Simulation summary

DFT-LDA predicts that orthorhombic MnFe3Ge8 (C222, No. 21) (-1% uniaxial strain parallel to [010]) has an atomic volume of 13 Å³/atom.
GLLB-SC gives MgCd2ZnTe4 (I-4) an average electron effective mass of 0.12 m_0.
DFT (PBEsol) gives WS3 (P4/ncc) a C33 of 13.23 GPa, a C44 of 4.60 GPa and a Poisson's ratio (Voigt–Reuss–Hill average) of 0.221.
DFT-LDA predicts that rhombohedral CuBiO2 (R-3m, No. 166) (remark: without LO-TO splitting) has a highest optical phonon frequency at Γ of 382 cm⁻¹.
DFT (PBEsol) predicts that tetragonal RhCuAl4 (P4/mmm, No. 123) has an atomic volume of 16 Å³/atom.
DFT (PBEsol) predicts that tetragonal ordered W0.5Mo0.5 (I41/amd, No. 141) has a formation energy per atom of 0.0 eV per atom.
DFT (PBE) gives trigonal MgCuZn4O6 (P3m1, No. 156) (under an applied pressure of 4 GPa) (remark: doubtful) a near-Fermi-level density of states (DOS, window half-width ≈ 0.4 eV) of 0.243 states/eV per atom, a DOS spin polarization near EF of -28.79 % and a maximum spin magnetic moment on a single atom of 0.277 Bohr magnetons.
PET-OMat-S (machine-learned potential) predicts that orthorhombic ordered Sn0.375Ge0.375Si0.25 (Pmm2, No. 25) has a formation energy per atom of 0.1 eV per atom.
SevenNet-0 (machine-learned potential) predicts that tetragonal Cs2PbHgBr6 (P4/mmm, No. 123) has a C44 of 4.84 GPa.
PET-OMat-S (machine-learned potential) predicts that TaVO5 (Pmc21) has an atomic volume of 16 Å³/atom. In experiments on TaVO5 (Pnma), the volume is 16.19 Å³/atom (diffraction).
DFT (PBE) predicts that monoclinic Y3InGa3AlN8 (Pm, No. 6) has an average electron effective mass of 0.22 m_0.
DFT (PBE) predicts that cubic Tl3BiF6 (Fm-3m, No. 225) (under an applied pressure of 1 GPa) has a cell parameter a of 9.711 Å, a mass density of 6.789 g/cm^3, a mean NN distance of 2.528 Å, a shortest center-to-vertex distance in the Bi coordination polyhedron of 2.258 Å, a maximum first-shell bond length around bismuth of 2.258 Å and a volume change of -3.158 %.
DFT (PBEsol) gives orthorhombic MgZn2O3 (Cmc21, No. 36) (-3% uniaxial strain parallel to [010]) a maximum first-shell bond length around zinc of 1.983 Å and an average lateral strain of 1.078 %.
DFT-LDA predicts that Mo4STe7 (Pm) has a formation energy per atom of -0.3 eV per atom.
DFT (PBE) predicts that monoclinic TaNb2VO10 (Pm, No. 6) (+2.4% uniaxial strain parallel to [010]) has a strain energy of 4.765 meV atom⁻¹ and a uniaxial tensile stress (negative in compression) of 4.798 GPa.
PET-MAD-S 1.6 (machine-learned potential) gives TaNbN2 (Pmm2) (remark: without LO-TO splitting) a highest optical phonon frequency at Γ of 605 cm⁻¹.
DFT (PBE) predicts that orthorhombic La4Mn5As8 (Amm2, No. 38) has a formation energy per atom of -0.7 eV per atom.
PET-MAD-S 1.6 (machine-learned potential) gives PbGeSi4N8 (Pm) an atomic volume of 12 Å³/atom.
DFT (PBE) gives orthorhombic Y2ScInN4 (Pmmm, No. 47) (+2.25% shear deformation between [100] and [010]) (remark: doubtful) an average high-frequency dielectric constant of 10.93 and a n∞ (orientational average) of 3.306.
DFT-LDA predicts that monoclinic ordered Hf0.5Ti0.5O2 (C2, No. 5) (ε_biax = -1% in the (001) plane) has a calculated smallest direct gap of 2.607 eV.
DFT-LDA gives tetragonal LiInO2 (I41/amd, No. 141) a hole conductivity effective mass (directional harmonic mean) of 0.995 m_0.
PET-OMat-S (machine-learned potential) gives chalcopyrite AgGaS2 (I-42d) (+1% biaxial strain in the (001) plane) a strain energy of 0.681 meV atom⁻¹ and a mean in-plane stress (negative in compression) of 0.499 GPa.
PET-OMat-S+D3(BJ) (machine-learned potential) gives monoclinic WMo3S5Se3 (Pm, No. 6) (+2.25% shear deformation between [010] and [001]) a strain energy of 0.456 meV atom⁻¹ and a shear component of the stress tensor of 0.344 GPa.
DFT (r2SCAN) gives cubic Zn3P2 (Ia-3, No. 206) an atomic volume of 18 Å³/atom. Measurements on Zn3P2 (P42/nmc) find a volume of 18.59 Å³/atom (diffraction).